| compound | space group | case | functional | remark | result | experiment |
|---|---|---|---|---|---|---|
| La2Mn2O3Se2(100) | I4/mmm, No. 139 | d_slab = 6.0 Å | HSE06 | not the ground state | theoretical band gap 0.0 eV | bulk La2Mn2O3Se2 (I4/mmm): optical gap = 1.56 eV (single crystal, dark exciton) |
| CsRbBi2S4 | C2, No. 5 | - | mBEEF | doubtful: it includes the strain energy of another functional's geometry | E_f -0.8 eV per atom | - |
| Sr2CaAu | Pnma | (010) surface, 20.6 Å film | HSE12s | - | electronic DOS in a window of about ±0.2 eV centered on the Fermi energy 0.794 states/eV per atom | - |
| RhAl3(11-20) | P6_3/mmc, No. 194 | d_slab = 10.6 Å | HISS | - | theoretical band gap 0.0 eV | - |
| Cs3IrH6 | Fm-3m | (110) surface, 9.5 Å film | r²SCAN | - | ionization potential 3.3 eV | - |
| Si8C7Ge | F-43m, No. 216 | neutral point defect C_Si (4-fold site), 64 atoms per supercell | N12-SX | - | theoretical max. energy gap near EF 0.238 eV; theoretical E_LUMO − E_HOMO 0.238 eV | - |
| La2Cu2Ga(101) | P4/mbm, No. 127 | d_slab = 3.5 Å | r²SCAN | - | electronic DOS in a window of about ±0.2 eV centered on the Fermi energy 0.736 states/eV per atom | - |
| UFe5Si3 | P4/mmm, No. 123 | point defect Ge_Si (8-fold site), 1 in every 12 substituted | PET-OMat-S (machine-learned potential) | - | substitutional energy 0.8 eV | - |
| AgCu2Al4 | R-3m, No. 166 | neutral point defect V_Ag, 28 atoms per supercell | GGA-PBEsol | - | electronic DOS in a window of about ±0.4 eV centered on the Fermi energy 0.293 states/eV per atom | - |
| MgZrGa2 | P4/mmm, No. 123 | neutral point defect N_i, 32 atoms per supercell | r²SCAN | - | electronic DOS in a window of about ±0.4 eV centered on the Fermi energy 0.320 states/eV per atom | - |
| K4AgCl5(100) | I4, No. 79 | d_slab = 14.3 Å | GGA-PBEsol | - | ionization potential 5.0 eV | - |
| Au4In3Sb | I4/mmm, No. 139 | point defect Ag_In (site 1 of 2), 1 in every 12 substituted | GGA-PBEsol | - | substitutional energy 0.8 eV | - |